{"formula": "Al4Mg3N6", "sg": "P-3m1, No. 164", "xc": "evGW0 from r²SCAN", "Eg^dir (evGW₀) [eV]": 2.41}
{"formula": "O17SbTaZr6", "sg": "Ima2, No. 46", "case": "(8 1 1) surface plane", "xc": "r²SCAN", "γ_surf [J m-2]": 1.44}
{"formula": "Hf7O16Sr2", "sg": "R-3, No. 148", "xc": "r²SCAN", "r2SCAN electronic dielectric constant": 4.23}
{"formula": "Pt2Se4Th", "sg": "C2/m, No. 12", "xc": "r²SCAN+rVV10", "bulk modulus [GPa]": 79}
{"formula": "GeLi", "sg": "I41/amd, No. 141", "case": "(1 1 6) surface plane", "xc": "r²SCAN", "E_vac − EF [eV]": 3.83}
{"formula": "Ti4In2CN", "sg": "P-3m1", "xc": "GGA-PBEsol", "density [g/cc]": 6.46, "energy relative to the most stable decomposition products [meV per atom]": -4, "Fermi-level density of states [per eV per atom]": 0.43}
{"formula": "Co3Te4Zn", "sg": "P-43m, No. 215", "xc": "r²SCAN", "G-modulus [GPa]": 22, "elastic modulus [GPa]": 57}
{"formula": "C36 Laves phase MgZn2", "xc": "r²SCAN", "V/N [A^3/atom]": 16.0}
{"formula": "LiMgN4WY", "sg": "Pc, No. 7", "xc": "r²SCAN", "low-frequency dielectric constant": 11.3}
{"formula": "tetragonal DyNbO4", "experiment": "DyNbO4 (monoclinic fergusonite, C2/c): band gap = 4.93 eV (powder, UV-vis diffuse reflectance), band gap = 4.9 eV (powder, 300 K, diffuse reflectance)", "xc": "HSE", "remark": "4f levels left out", "calculated direct band gap [eV]": 5.62, "calculated band-gap energy (incl. SOC) [eV]": 5.45}
{"formula": "LiBiSe2", "sg": "I41/amd", "xc": "r²SCAN+rVV10", "magnetization M [μ_B/atom]": 0.00}
{"formula": "Ir5Si3", "sg": "Pbam, No. 55", "xc": "r²SCAN", "density [g/cc]": 15.83, "energy relative to the most stable decomposition products [meV per atom]": 110, "atomization energy per atom [eV per atom]": 6.73, "Fermi-level density of states [per eV per atom]": 0.31}
{"formula": "CuAu2TaTe4", "sg": "P31", "case": "(10-12) surface", "xc": "r²SCAN", "remark": "perhaps lowered by a distortion", "γ_surf [J m-2]": 0.40}
{"formula": "Cd2CuS4Sb2Se2Tl", "sg": "Pmn21, No. 31", "xc": "r²SCAN", "magnetization M [μ_B/atom]": 0.00}
{"formula": "C8Nb4Ti3W", "sg": "R-3m, No. 166", "xc": "r²SCAN", "ΔEf [eV per atom]": -0.71}
{"formula": "N4NbSc3", "sg": "Pm-3m, No. 221", "xc": "GGA-PBEsol", "V/N [A^3/atom]": 10.8}
{"formula": "SiTc2Ti", "sg": "Fm-3m, No. 225", "case": "(1 1 0) surface plane", "xc": "r²SCAN", "E_vac − EF [eV]": 4.53}
{"formula": "Ge8Sr", "sg": "P-3m1, No. 164", "xc": "HSE", "density [g/cc]": 5.16, "energy relative to the most stable decomposition products [meV per atom]": 32}
{"formula": "CuV3Zn", "sg": "P4/nmm, No. 129", "xc": "r²SCAN", "V/N [A^3/atom]": 13.3}
{"formula": "Ga2Mg3Te4", "sg": "I41/amd, No. 141", "xc": "HSE", "calculated energy band gap [eV]": 0.66}
{"formula": "CaCoN", "sg": "P42/mmc, No. 131", "xc": "r²SCAN", "V/N [A^3/atom]": 14.9}
{"formula": "Ni9O14", "sg": "R3, No. 146", "xc": "r²SCAN+U", "remark": "the magnetic order is undecided", "site magnetic moment (max.) [Bohr magnetons]": 1.52, "saturation magnetic polarisation Js [T]": 0.44, "magnitude of the spin polarisation of the Fermi-level density of states [%]": 100, "lowest energy among non-FM spin configurations, referenced to FM [meV per magnetic atom]": 3}
{"formula": "Cl4CsKMg", "sg": "Pnma, No. 62", "xc": "DD-r²SCANH with spin-orbit coupling", "calculated energy band gap [eV]": 9.05}
{"formula": "Li3Mn3Sb2", "sg": "Cm, No. 8", "xc": "r²SCAN", "G-modulus [GPa]": 31, "elastic modulus [GPa]": 76}
{"formula": "BiNbO4", "sg": "C2/c, No. 15", "xc": "DD-RSH-CAM with spin-orbit coupling", "calculated energy by which the lowest direct gap exceeds the band gap with the DD-RSH-CAM functional [eV]": 0.08}
{"formula": "FeRuSe2Te2", "sg": "Pm, No. 6", "xc": "r²SCAN+rVV10", "magnetization M [μ_B/atom]": 0.00}
{"formula": "Cs3F10KNa2O2Y2", "sg": "Immm, No. 71", "xc": "r²SCAN+rVV10", "magnetization M [μ_B/atom]": 0.00}
{"formula": "Bi8Te", "sg": "Pnma, No. 62", "xc": "r²SCAN+rVV10", "density [g/cc]": 9.47, "energy relative to the most stable decomposition products [meV per atom]": 26, "atomization energy per atom [eV per atom]": 2.57, "Fermi-level density of states [per eV per atom]": 0.14}
{"formula": "Bi2Te3", "sg": "R-3m, No. 166", "xc": "HSE06 with spin-orbit coupling where it matters, at 300 K", "m*_DOS,e (HSE06) [m₀]": 0.50}
{"formula": "Be3Mo2N4", "sg": "P-6m2, No. 187", "xc": "r²SCAN", "V/N [A^3/atom]": 8.3}
{"formula": "Ag2SiTe4Zn", "sg": "I-42m, No. 121", "case": "temperature: 600, bands: hse06, carriers: holes, doping: 19", "xc": "AMSET without the carriers' screening of phonons (r²SCAN's bands fitted to HSE06's, with spin-orbit coupling)", "AMSET-predicted Seebeck coefficient α at nh = 10¹⁹ cm⁻³ and T = 600 K [μV K⁻¹]": 315, "maximum p-type power factor at 600 K from AMSET [μW/(cm K²)]": 14.7, "AMSET best-axis power factor S²σ at optimal hole doping at 600 K [μW/(cm K²)]": 16.4, "thermoelectric power factor (PF) anisotropy ratio, best/worst axis, with hole doping optimized for the best axis (AMSET, T = 600 K)": 1.5, "peak p-type ZT at 600 K with an assumed lattice thermal conductivity": 0.50}
{"formula": "MgSe4Ta2", "sg": "Pnnm, No. 58", "xc": "HSE", "calculated energy band gap [eV]": 0.76}